DFT results

[r2SCAN meta-GGA] Y2NiAu3Al4 in P-4m2: cell volume per atom = 18.7 Å^3/atom
[r2SCAN meta-GGA] Hf2ZrAu4Sn4 in I-42m: cell volume per atom = 24.1 Å^3/atom
[r2SCAN meta-GGA] NaCaF3 in Pnma: cell volume per atom = 14.3 Å^3/atom
[r2SCAN meta-GGA] MnCuGa in P63/mmc: cell volume per atom = 13.8 Å^3/atom
[r2SCAN meta-GGA] Fe3Ni in Pm-3n: cell volume per atom = 11.7 Å^3/atom
[r2SCAN meta-GGA] La5Sc4Ga4 in I4/m: cell volume per atom = 27.8 Å^3/atom
[r2SCAN meta-GGA] Pd3PtSb in C2/m: cell volume per atom = 16.4 Å^3/atom
[r2SCAN+rVV10] OsCl3 in R-3m: cell volume per atom = 24.5 Å^3/atom
[r2SCAN+rVV10] Fr2KBr3 in P-3m1: cell volume per atom = 44.4 Å^3/atom
[r2SCAN meta-GGA] Ta7Al6 in R-3m: cell volume per atom = 16.5 Å^3/atom
[r2SCAN meta-GGA] RbKGa3 in I4/mmm: cell volume per atom = 28.5 Å^3/atom
[r2SCAN meta-GGA] KO2 in C2/c: cell volume per atom = 19.2 Å^3/atom [experimental value: KO2 (I4/mmm): volume = 18.16 Å³/atom (diffraction)]
[r2SCAN meta-GGA] SrMg2GeSi in I4mm: cell volume per atom = 22.9 Å^3/atom
[r2SCAN meta-GGA] Ba6Ag2P in P21/c: cell volume per atom = 47.8 Å^3/atom
[r2SCAN meta-GGA] Pt5AuZn2 in Pbam: cell volume per atom = 15.1 Å^3/atom
[r2SCAN+U] Rb3LaNp2O9 in P-3m1: cell volume per atom = 16.8 Å^3/atom